Q: What does PET-OMAD-S (machine-learned potential) give for TiRu5Al4 (space group P4/mmm)?
A: The elastic constant C44 is 107.0 GPa, the Poisson's ratio (Hill average) is 0.290, the longitudinal speed of sound in a polycrystal is 6.408 km/s, the transverse speed of sound in a polycrystal is 3.486 km/s and the elastic Debye temperature is 488.3 K.

Q: What does PET-OMAD-S (machine-learned potential) give for Ba2SH2 (space group P-3m1)?
A: The elastic constant C44 is 18.59 GPa, the Poisson's ratio (Hill average) is 0.290, the longitudinal speed of sound in a polycrystal is 3.790 km/s, the transverse speed of sound in a polycrystal is 2.061 km/s and the elastic Debye temperature is 234.5 K.

Task: estimate the PET-OMat-S (machine-learned potential) result for SnGeSi4 (space group I-4m2).
Answer: elastic constant C44 55.91 GPa, Poisson's ratio (Hill average) 0.233, Vickers hardness (empirical estimate) 6.868 GPa, longitudinal speed of sound in a polycrystal 6.002 km/s, transverse speed of sound in a polycrystal 3.542 km/s and elastic Debye temperature 409.8 K

Q: What does PET-OMat-S (machine-learned potential) give for La4Te3S (space group R-3m)?
A: The elastic constant C44 is 48.07 GPa, the Poisson's ratio (Hill average) is 0.304, the longitudinal speed of sound in a polycrystal is 3.819 km/s, the transverse speed of sound in a polycrystal is 2.026 km/s and the elastic Debye temperature is 212.9 K.

Task: estimate the PET-OMAD-S (machine-learned potential) result for Cs2GeCl4Br2 (space group I4/mmm).
Answer: elastic constant C44 7.86 GPa, Poisson's ratio (Hill average) 0.251, longitudinal speed of sound in a polycrystal 2.268 km/s, transverse speed of sound in a polycrystal 1.308 km/s and elastic Debye temperature 137.9 K

Q: What does MACE-MPA-0 (machine-learned potential) give for Ru7Co (space group P-6m2)?
A: The elastic constant C44 is 163.1 GPa, the Poisson's ratio (Hill average) is 0.251, the longitudinal speed of sound in a polycrystal is 7.018 km/s, the transverse speed of sound in a polycrystal is 4.047 km/s and the elastic Debye temperature is 561.0 K.

Task: estimate the PET-OMat-S (machine-learned potential) result for YbHg2 (space group P6/mmm).
Answer: elastic constant C44 13.37 GPa, Poisson's ratio (Hill average) 0.356, longitudinal speed of sound in a polycrystal 2.650 km/s, transverse speed of sound in a polycrystal 1.252 km/s and elastic Debye temperature 146.1 K

Q: What does PET-OMAD-S+D3(BJ) (machine-learned potential) give for Cu3VSSe3 (space group R3m)?
A: The elastic constant C44 is 27.80 GPa, the Poisson's ratio (Hill average) is 0.282, the longitudinal speed of sound in a polycrystal is 3.793 km/s, the transverse speed of sound in a polycrystal is 2.091 km/s and the elastic Debye temperature is 259.5 K.

Task: estimate the PET-OMat-S (machine-learned potential) result for TiIr2RhAl4 (space group R-3m) (remark: not the ground state).
Answer: elastic constant C44 57.58 GPa, Poisson's ratio (Hill average) 0.346, longitudinal speed of sound in a polycrystal 5.187 km/s, transverse speed of sound in a polycrystal 2.514 km/s and elastic Debye temperature 347.0 K

Q: What does MACE-MPA-0 (machine-learned potential) give for Y2IrAuC (space group P4/mmm)?
A: The elastic constant C44 is 28.60 GPa and the Poisson's ratio (Hill average) is 0.315.

Task: estimate the MACE-MPA-0+D3(BJ) (machine-learned potential) result for HgGaTeI (space group P3m1).
Answer: elastic constant C44 12.04 GPa and Poisson's ratio (Hill average) 0.273

Q: What does MACE-MPA-0 (machine-learned potential) give for La2Pd2Ge (space group P4/mbm)?
A: The elastic constant C44 is 31.76 GPa, the Poisson's ratio (Hill average) is 0.339, the longitudinal speed of sound in a polycrystal is 3.647 km/s, the transverse speed of sound in a polycrystal is 1.799 km/s and the elastic Debye temperature is 208.1 K.

Task: estimate the EAM (force field) result for Co3Pt3Ni (space group R3m).
Answer: elastic constant C44 59.75 GPa, Poisson's ratio (Hill average) 0.362, longitudinal speed of sound in a polycrystal 4.379 km/s, transverse speed of sound in a polycrystal 2.034 km/s and elastic Debye temperature 291.5 K

Task: estimate the PET-OMat-S (machine-learned potential) result for KHI2 (space group I4/mcm).
Answer: elastic constant C44 3.34 GPa, Poisson's ratio (Hill average) 0.280, longitudinal speed of sound in a polycrystal 2.147 km/s, transverse speed of sound in a polycrystal 1.187 km/s and elastic Debye temperature 118.1 K

Q: What does vdW-DF2 give for SrBa2NSb (space group P4/mmm)?
A: The elastic constant C44 is 30.38 GPa, the Poisson's ratio (Hill average) is 0.208, the longitudinal speed of sound in a polycrystal is 3.897 km/s, the transverse speed of sound in a polycrystal is 2.367 km/s and the elastic Debye temperature is 240.3 K.

Q: What does MACE-MPA-0 (machine-learned potential) give for MgHf2Ni2 (space group P4/mbm)?
A: The elastic constant C44 is 57.15 GPa, the Poisson's ratio (Hill average) is 0.342, the longitudinal speed of sound in a polycrystal is 4.228 km/s, the transverse speed of sound in a polycrystal is 2.074 km/s and the elastic Debye temperature is 269.3 K.

Q: What does SevenNet-0 (machine-learned potential) give for CdGeP2 chalcopyrite?
A: The elastic constant C44 is 25.38 GPa, the Poisson's ratio (Hill average) is 0.348, the longitudinal speed of sound in a polycrystal is 4.470 km/s, the transverse speed of sound in a polycrystal is 2.156 km/s and the elastic Debye temperature is 253.0 K.
In experiments on it, the Debye temperature is 340 K.

Q: What does DFT (PBEsol) give for Hf2FePdSb2 (space group I-42d)?
A: The elastic constant C44 is 71.79 GPa, the highest zone-centre vibration of the computed cell is 262.2 cm⁻¹, the Poisson's ratio (Hill average) is 0.292, the longitudinal speed of sound in a polycrystal is 4.704 km/s, the transverse speed of sound in a polycrystal is 2.550 km/s and the elastic Debye temperature is 315.5 K.

Task: estimate the EAM (force field) result for Pd5Ni (space group P4/mmm).
Answer: elastic constant C44 72.95 GPa, Poisson's ratio (Hill average) 0.375, longitudinal speed of sound in a polycrystal 4.636 km/s, transverse speed of sound in a polycrystal 2.072 km/s and elastic Debye temperature 287.3 K

Task: estimate the PET-OMat-S (machine-learned potential) result for Ir2Zn2B (space group P4/mbm).
Answer: elastic constant C44 46.77 GPa, Poisson's ratio (Hill average) 0.342, longitudinal speed of sound in a polycrystal 4.662 km/s, transverse speed of sound in a polycrystal 2.286 km/s and elastic Debye temperature 319.5 K

Task: estimate the PET-MAD-S 1.6 (machine-learned potential) result for CuGaSe2 (space group I-42m).
Answer: elastic constant C44 1.20 GPa and Poisson's ratio (Hill average) 0.364

Q: What does PET-MAD-S 1.6 (machine-learned potential) give for WMo6 (space group I4/mmm)?
A: The elastic constant C44 is 101.3 GPa, the Poisson's ratio (Hill average) is 0.267, the longitudinal speed of sound in a polycrystal is 5.324 km/s, the transverse speed of sound in a polycrystal is 3.004 km/s and the elastic Debye temperature is 396.1 K.

Task: estimate the PET-OMat-S (machine-learned potential) result for Ca2NiAgC (space group P4/mmm).
Answer: elastic constant C44 21.19 GPa and Poisson's ratio (Hill average) 0.271

Q: What does PET-OMat-S (machine-learned potential) give for Al5B2N7 (space group R3m)?
A: The elastic constant C44 is 106.7 GPa, the Poisson's ratio (Hill average) is 0.296 and the Vickers hardness (empirical estimate) is 15.36 GPa.

Task: estimate the PET-OMat-S (machine-learned potential) result for La6AgGa (space group I4/mmm).
Answer: elastic constant C44 27.24 GPa, Poisson's ratio (Hill average) 0.265, longitudinal speed of sound in a polycrystal 2.873 km/s, transverse speed of sound in a polycrystal 1.624 km/s and elastic Debye temperature 169.3 K

Q: What does PET-OMAD-S (machine-learned potential) give for Zr2NbSi2 (space group P4/mbm)?
A: The elastic constant C44 is 96.51 GPa, the Poisson's ratio (Hill average) is 0.264, the longitudinal speed of sound in a polycrystal is 6.193 km/s, the transverse speed of sound in a polycrystal is 3.505 km/s and the elastic Debye temperature is 448.7 K.

Q: What does PET-OMat-S (machine-learned potential) give for CoPt8 (space group I4/mmm)?
A: The elastic constant C44 is 89.06 GPa, the Poisson's ratio (Hill average) is 0.367, the longitudinal speed of sound in a polycrystal is 3.990 km/s, the transverse speed of sound in a polycrystal is 1.827 km/s and the elastic Debye temperature is 247.4 K.

Task: estimate the SevenNet-l3i5 (machine-learned potential) result for Ba2Mg6Sn3 (space group P-62m).
Answer: elastic constant C44 13.10 GPa, Poisson's ratio (Hill average) 0.319, longitudinal speed of sound in a polycrystal 3.693 km/s, transverse speed of sound in a polycrystal 1.906 km/s and elastic Debye temperature 203.4 K

Q: What does PET-OMat-S (machine-learned potential) give for Mg3Sc4Rh (space group P4/mmm)?
A: The elastic constant C44 is 48.61 GPa, the Poisson's ratio (Hill average) is 0.266, the longitudinal speed of sound in a polycrystal is 5.390 km/s, the transverse speed of sound in a polycrystal is 3.045 km/s and the elastic Debye temperature is 360.2 K.

Q: What does PET-OMat-S (machine-learned potential) give for Ge5SSe3Te (space group R3m)?
A: The elastic constant C44 is 25.12 GPa, the Poisson's ratio (Hill average) is 0.263, the longitudinal speed of sound in a polycrystal is 3.362 km/s, the transverse speed of sound in a polycrystal is 1.906 km/s and the elastic Debye temperature is 218.0 K.

Q: What does SevenNet-0 (machine-learned potential) give for Sr2PdZn (space group R3m)?
A: The elastic constant C44 is 1.38 GPa and the Poisson's ratio (Hill average) is 0.392.

Task: estimate the PET-OMAD-S (machine-learned potential) result for Zr2MoAu (space group P4/mmm).
Answer: elastic constant C44 47.03 GPa, Poisson's ratio (Hill average) 0.366, longitudinal speed of sound in a polycrystal 4.298 km/s, transverse speed of sound in a polycrystal 1.976 km/s and elastic Debye temperature 249.7 K